Calculated properties

RbLaSe2 (space group R-3m, rhombohedral) / WC / volume 33 Å³ per atom [measured: volume = 33.60 Å³/atom (153 K, diffraction)]
stannite-type Cu2CoSnS4 / DFT (PBEsol) (remark: not the ground state) / volume 19 Å³ per atom [measured: volume = 19.63 Å³/atom (diffraction)]
LaZnAs (space group P3m1, trigonal) / SevenNet-0 (machine-learned potential) / volume 23 Å³ per atom
TaIr (space group I41/amd, tetragonal) / PET-OMAD-S (machine-learned potential) / volume 16 Å³ per atom [measured: TaIr (Pmma): volume = 15.47 Å³/atom (diffraction)]
Sc2GaN3 (space group P-3m1, trigonal) / DFT (r2SCAN) / volume 11 Å³ per atom
ordered InAs0.8Sb0.2 (space group I-4m2, tetragonal) / GFN1-xTB (tight binding) / volume 29 Å³ per atom
γ-H2CdO2 / BEEF-vdW / volume 11 Å³ per atom [measured: volume = 9.85 Å³/atom (diffraction)]
AgIn2AsSe2 (space group I-4m2, tetragonal) / hybrid DFT (HSE06) / volume 28 Å³ per atom
HgMgZnS2Se (space group Pm) / vdW-DF3-opt1 / volume 23 Å³ per atom
SrCaMgP2 (space group Cmc21, orthorhombic) / PET-OMat-S+D3(BJ) (machine-learned potential) / volume 24 Å³ per atom
HfZr2TiN4 (space group Cmmm) / HISS / volume 11 Å³ per atom
InBSb2 (space group P-4m2, tetragonal) / DFT (r2SCAN) / volume 26 Å³ per atom
ScZrTaO6 (space group P42nm, tetragonal), -1.2% (001) biaxial strain / hybrid DFT (HSE06) / volume 12 Å³ per atom
Cu2Ag (space group P4/nmm, tetragonal) / AM05 / volume 14 Å³ per atom
CuAuSb4 (space group Fdd2, orthorhombic) / DFT (r2SCAN) / volume 25 Å³ per atom
BTe (space group P-3m1, trigonal) / r2SCAN+rVV10 / volume 21 Å³ per atom
Ir2PdZn3 (space group Cmmm, orthorhombic) / SevenNet-0 (machine-learned potential) / volume 14 Å³ per atom
AlGaSbBi (space group I212121) / DFT (PBEsol) / volume 30 Å³ per atom
Pb2Sn2Se3Te (space group Pmmm) / DFT (LDA) / volume 28 Å³ per atom
Mg2Si (space group Fm-3m) / WC / volume 21 Å³ per atom [measured: volume = 21.34 Å³/atom (diffraction)]
SrGa2B2N (space group I4/mmm, tetragonal) / hybrid DFT (HSE06) / volume 14 Å³ per atom
L12 NbIr3 / SCAN / volume 14 Å³ per atom [measured: volume = 14.75 Å³/atom (diffraction)]
LaNiSb2 (space group P4/nmm, tetragonal), +0.5% (110) biaxial strain / SevenNet-0 (machine-learned potential) / volume 25 Å³ per atom
Ca2SnO4 (space group Pbam, orthorhombic), under 3 GPa pressure / rigid-ion Morse (force field) / volume 13 Å³ per atom [measured: Ca2SnO4 (Pbam) at ambient pressure: volume = 13.02 Å³/atom (diffraction)]